compound  space group  case  observed  method  bulk elastic modulus [GPa]
Sn (tin)  Fm-3m  -  Sn (tetragonal, I41/amd): bulk modulus = 55.4 GPa (298 K)  rev-vdW-DF2  43
C (carbon)  Fd-3m  -  bulk modulus = 442 GPa (diamond, ultrasonic measurement)  DFT (PBEsol)  451
cubic strontium disilicide  -  -  bulk modulus = 50.3 GPa (SrSi2 type)  r2SCAN meta-GGA  63
ordered Hg0.5Zn0.5Te  P-4m2  -  -  DFT (PBE)  39
ordered AlSe0.75S0.25  P3m1  -  -  PET-OMAD-S+D3(BJ) (machine-learned potential)  39
GaScCu2O4  P-3m1  -  -  BLYP  126
wurtzite InP  P63mc  -  InP (zincblende, F-43m): bulk modulus = 72.3 GPa (300 K, derived from measured elastic stiffnesses)  SevenNet-l3i5 (machine-learned potential)  60
Ga7P5As2  R3m  -  -  DFT (PBE)  72
Ga2Mn2Ca  I4/mmm  -  -  MACE-MPA-0 (machine-learned potential)  62
Pb3S2Se  P-3m1  -  -  AM05  54
ordered GaTe0.25Se0.75  P3m1  -  -  rVV10  29
Pb3Si  R3m  -  -  DFT-LDA  42
TaP (tantalum phosphide)  P-6m2  -  TaP (I41md): bulk modulus = 225 GPa (synchrotron XRD in a diamond anvil cell)  DFT (PBEsol)  216
Al2GaIn3P6  P3m1  -  -  PET-OMat-S+D3(BJ) (machine-learned potential)  74
MoRuCuAl6  I4mm  -  -  PET-OMat-S (machine-learned potential)  104
ordered Hf0.5Zr0.5O2  I-4m2  -  -  MACE-MPA-0 (machine-learned potential)  160
HfZrN2  P4/nmm  -  -  PET-MAD-S 1.6 (machine-learned potential)  216
HfGe2TaO8  C222  -  -  MACE-MPA-0 (machine-learned potential)  137
Ag3IBr2  P-3m1  -  -  MACE-MPA-0 (machine-learned potential)  39
NiTiGe  F-43m  in the unit cell of TiNiSn  -  DFT (PBEsol)  80
MnVSr3O8  R3m  -  -  PET-OMat-S (machine-learned potential)  77
Sc2YN3  P-3m1  -  -  SevenNet-l3i5 (machine-learned potential)  175
ordered Cd0.5Zn0.5O  P3m1  -  -  MACE-MPA-0 (machine-learned potential)  106
ZnMn  Pm-3m  -  -  CHGNet 0.3.0 (machine-learned potential)  37
GeSi5  P3m1  -  -  DFT (PBEsol)  90
VW3S2Se6  Pm  -  -  GFN1-xTB (tight binding)  51
Ti3Ta3Al2C4  P-3m1  -  -  MACE-MPA-0 (machine-learned potential)  194
rock-salt VN  Fm-3m  -  VN (Fm-3m): bulk modulus = 267.7 GPa (film, from elastic constants measured by line-focus acoustic microscopy)  DFT (PBE)  316
SnGe4Se3Te2  R3m  -  -  PET-OMAD-S (machine-learned potential)  41
AgMo3  P2/m  -  -  PET-MAD-S 1.6 (machine-learned potential)  197
Ta2TiN3  P-6  -  -  PET-OMat-S (machine-learned potential)  261
InGaAlAs3  P3m1  -  -  r2SCAN meta-GGA  67